Within G₀W₀@PBE, chalcostibite CuSbS₂ (r2SCAN+rVV10 optimized structure) is found to have a theoretical band gap of 1.59 eV. Experimentally, it has a band gap of 1.4 eV (powder, diffuse reflectance). A neutral Rh-site vacancy (V(Rh)) in CrCoRh₆ (P4/mmm) (2f site (0, 0.5, 0), under Rh-rich conditions) was studied in r²SCAN, where its formation energy equals 1.95 eV. V₆CrAl₂ (P-3m1) was studied in r2SCAN + spin-orbit coupling, where its orbital moments (spins along [0.50 1 0.10], Cr) equals -0.007 μB and its orbital moments (spins along a, Cr) equals -0.010 μB. a film of Fm-3m PbS (100) on Imma SiB₃ (010) was studied in r2SCAN+rVV10 with HSE06 band edges (remark: this method missed its lab check), where its conduction offset (film less substrate) equals -1.09 eV. Within r²SCAN, BaNiRuAs₂ (I-4m2) is found to have a Curie temperature of 73 K, a mean field temperature of 93 K, a Curie Weiss temperature of 93 K, a spin wave stiffness of 391 meV Å² and an exchange stiffness of 0.80 pJ/m. CaLaV₂O₆ (Pm) was studied in r²SCAN, where its Curie Weiss temperature equals -27 K. Sc₂Fe₅AlB₂ (P4/mbm) was studied in r2SCAN + spin-orbit coupling, where its magnetic anisotropy constant equals 1.53 MJ/m³, its magnetic anisotropy energy equals 0.23 meV per magnetic atom, its magnetic anisotropy field equals 5.2 T, its magnetic hardness parameter equals 1.86 and its bound on the energy product equals 111 kJ/m³. O substituting for N (O(N)) in Zr₃N₄ (Pnma) (4c (0.01, 0.25, 0.77)) was studied in r2SCAN with HSE06 band edges (remark: further charges may be stable), where its transition level above valence band (+1/0) equals 1.98 eV. Within r2SCAN with HSE06 band edges, Si substituting for Ti (Si(Ti)) in brookite TiO₂ (Pbca) (at the chemical potential limit most favorable to the defect) is found to have a formation energy with Fermi level in mid gap of 1.15 eV. A neutral Ti vacancy in TiPd2 (I4/mmm) (Ti-rich) was studied in r²SCAN (remark: ends as Pd on Ti's site beside a vacancy of Pd), where its formation energy equals 2.75 eV. The Ba self-interstitial (Baᵢ) in ferroelectric BaAl₂O₄ (at the chemical potential limit most favorable to the defect) was studied in r2SCAN with HSE06 band edges (remark: further charges may be stable), where its formation energy with Fermi level in mid gap equals -1.36 eV. Holes in TaNiTe5 (Cmcm) was studied in r2SCAN + spin-orbit coupling (remark: The undoped crystal's own electrons and holes change the coefficient by 10 μV/K or more up to 10²¹ per cm³ at 300 K, up to 10²¹ at 600 K and up to 10²¹ at 900 K, and the second set's often at heavier doping and lower temperature too. Those values, of which some even have their sign reversed, hang on the overlap, and on giving electrons and holes the same relaxation time. r2SCAN can close a real gap. HSE06 gives these bands no gap), where its Seebeck coefficient at 300 K (doping 1e+18 per cm³) equals -2 μV/K and its Seebeck coefficient at 300 K (doping 1e+19 per cm³) equals -2 μV/K. La₃MgIr₂ (Ibam) was studied in r²SCAN, where its field gradient Vzz (Ir) equals -21.8 ×10²¹ V/m² and its field gradient's asymmetry (Ir) equals 0.79. Bi6AuO12 (R-3) was studied in r²SCAN, where its field gradient Vzz (Au) equals 2.11 ×10²¹ V/m² and its field gradient's asymmetry (Au) equals 0.00. Within r²SCAN, Sc₂HfIr₅B₂ (P4/mbm) is found to have a quadrupole coupling size (Hf) of 275 MHz, a highest NQR line (Hf) of 58.8 MHz, a field gradient Vzz (B) of -0.30 ×10²¹ V/m², a field gradient's asymmetry (B) of 0.34, a quadrupole coupling size (B) of 0.292 MHz and a highest NQR line (B) of 0.149 MHz. Within r2SCAN with HSE06 band edges, V on Al's site in BaAl(BO3)F2 (P-62c) (in the growth that favours it most) is found to have a formation energy with Fermi level at valence band top (charge +2) of -4.91 eV, a formation energy with Fermi level at valence band top (charge +1) of -2.95 eV, a formation energy with Fermi level at valence band top (charge 0) of 0.57 eV, a formation energy with Fermi level at valence band top (charge -1) of 6.37 eV and a formation energy with Fermi level at valence band top (charge -2) of 14.44 eV.